Simulation summary

RhMgSi [No. 189] / r²SCAN / calculated electronic band gap: 0.0 eV
bismuth thiobromide [No. 11], (100) biaxial strain, ε = +1.6% / DD-r²SCANH / calculated electronic band gap: 2.5 eV [measured: unstrained BiSBr (Pnma): band gap = 1.95 eV (experimental value quoted from Springer Materials)]
Mg2AgGaS4 [I-42m] / PBEsol / calculated electronic band gap: 2.0 eV
dicopper antimonide [No. 194] / LDA (VWN) / calculated electronic band gap: 0.0 eV [measured: Cu2Sb (P4/nmm): band gap = 0 eV (a metal, no gap)]
gallium(III) antimonide / r²SCAN / calculated electronic band gap: 0.4 eV [measured: band gap = 0.67 eV (direct)]
VO2At [No. 63] / HLE17 / calculated electronic band gap: 0.0 eV
AuAgTi [No. 107] / HSE06 / calculated electronic band gap: 0.0 eV
Mo4Se5Te3 [No. 156] / HSEsol / calculated electronic band gap: 0.7 eV
AlYB [No. 63], constrained to the YAlC lattice / HSE06 / calculated electronic band gap: 0.0 eV
Ni3Sn-type InNi3 / HSE06 / calculated electronic band gap: 0.0 eV [measured: band gap = 0 eV (a metal, no gap)]
Ga2ZnAu2La [No. 164] / r²SCAN / calculated electronic band gap: 0.0 eV
Sn4NiCo2 [No. 166], constrained to the Co2AgSn4 lattice / HSE06 / calculated electronic band gap: 0.0 eV
Cs2GeCl4Br2 [I4/mmm] / MS-PBEl / calculated electronic band gap: 2.2 eV
C16 NiZr2, uniaxial strain ε = +0.75% along [110] / HSE06 / calculated electronic band gap: 0.0 eV [measured: unstrained NiZr2 (I4/mcm): band gap = 0 eV (a metal, no gap)]
V3NbTa2C3 [No. 156] / r²SCAN / calculated electronic band gap: 0.0 eV
ZrNbRe2 [P4/mmm], +2.25% shear strain between [100] and [001] / HSE06 / calculated electronic band gap: 0.0 eV
Sr2ZrTiO6 [C2/m], +1.6% biaxial strain in the (001) plane / PBE0 / calculated electronic band gap: 4.8 eV
BiSbAlS4Br [No. 8] / HSE06+D3(BJ) / calculated electronic band gap: 2.2 eV
InAuSTe [No. 24], constrained to the AgInSTe lattice / r²SCAN+SOC / calculated electronic band gap: 0.0 eV
copper monoxide [No. 131], uniaxial strain ε = -1.6% along [100] / HSE06 / calculated electronic band gap: 0.0 eV
orthorhombic nickel monogermanide [No. 62], (010) biaxial strain, ε = +1.6% / mBEEF / calculated electronic band gap: 0.0 eV
SnSc2ZnN4 [No. 82], constrained to the ZnAl2SnN4 lattice / r²SCAN+D3(BJ) / calculated electronic band gap: 3.0 eV
Ga4N3Sb [P3m1] / r²SCAN / calculated electronic band gap: 0.0 eV
Ru2V [No. 71], (100) biaxial strain, ε = +1.6% / HSE06 / calculated electronic band gap: 0.0 eV
W2ZrS5Se [No. 8] / rev-vdW-DF2 / calculated electronic band gap: 0.0 eV
NiNb2Si2 [No. 71] / HISS / calculated electronic band gap: 0.0 eV
RhW3 [No. 225] / r²SCAN / calculated electronic band gap: 0.0 eV
Rb3KI4 [Cmmm] / HSE06 / calculated electronic band gap: 4.8 eV
Pt2TaSSe5 [No. 156] / HSE06+D3(BJ) / calculated electronic band gap: 0.0 eV
Ca3W2O9 [R-3m] / PBEsol+D3(BJ) / calculated electronic band gap: 2.4 eV
AgSn2 [Pnnm] / HISS+SOC / calculated electronic band gap: 0.0 eV
titanium orthosilicate [No. 119] / DD-RSH-CAM / calculated electronic band gap: 5.0 eV